Simulation summary

Task: estimate the WC result for HfGeN$_2$O (I4mm).
Answer: average volume per atom 16 Å^3/atom

Task: estimate the HISS result for Sr$_2$NiCuAs$_2$ (P$\bar{6}$m2).
Answer: average volume per atom 22 Å^3/atom

Task: estimate the HSEsol result for FeB$_2$ (Pmmn).
Answer: electronic DOS in a window of about ±0.4 eV centered on the Fermi energy 0.109 states/eV per atom

Task: estimate the RPA@r2SCAN result for IrNi$_3$ (Pm$\bar{3}$m).
Answer: E$_f$ 0.1 eV/atom

Q: What does MACE-MPA-0 (machine-learned potential) give for NaCd$_2$AlS$_4$ (I$\bar{4}$2m) (in the unit cell of NaMg$_2$AlS$_4$) (remark: without LO-TO splitting)?
A: The highest-frequency Γ mode without LO–TO splitting is 457 cm^-1.

Task: estimate the HSE result for monoclinic In$_2$Ge$_2$O$_7$ (under +1.2% shear between [100] and [010]).
Answer: avg. NN distance r$_{NN}$ 1.811 Å, shortest Ge–neighbor distance in the first coordination shell 1.724 Å and longest Ge bond length in the first coordination shell 1.754 Å

Task: estimate the r2SCAN+D4 result for In$_3$Al$_2$As$_5$ (I$\bar{4}$m2).
Answer: average volume per atom 26 Å^3/atom

Task: estimate the EAM (force field) result for Pt3Pd (I4/mmm) (+1.5% biaxial strain in the (001) plane).
Answer: average volume per atom 15 Å^3/atom

Task: estimate the MN15-L result for Sc2InAlN4 (P2/m).
Answer: average electron effective mass 0.48 m₀

Q: What does LAK give for Ta2WVC4 (Cmmm)?
A: The electronic DOS in a window of about ±0.2 eV centered on the Fermi energy is 0.427 states/eV per atom.

Task: estimate the HSE result for Al$_2$PSb (R3m) ((0001)-plane biaxial strain: +2.4%, cell clamped out of plane).
Answer: computed energy band gap 0.9 eV

Q: What does SCAN+rVV10 give for VO$_2$ (Fm$\bar{3}$m) (in the unit cell of CrO$_2$)?
A: The net magnetic moment μ is 0.3 Bohr magnetons per atom.

Task: estimate the MACE-MPA-0 (machine-learned potential) result for NaTiSe2 (I-4m2) (remark: without LO-TO splitting).
Answer: highest-frequency Γ mode without LO–TO splitting 242 cm^-1

When ScS (Fm-3m) is measured, the volume is 17.23 Å³/atom (diffraction).
Q: What does r²SCAN give for rock-salt ScS (Fm-3m)?
A: The average volume per atom is 18 Å^3/atom.

Task: estimate the r²SCAN result for HgTiO$_3$ (R$\bar{3}$).
Answer: average volume per atom 12 Å^3/atom

Q: What does LDA give for ScAg2GaS4 (I-4)?
A: The average electron effective mass is 0.86 m₀.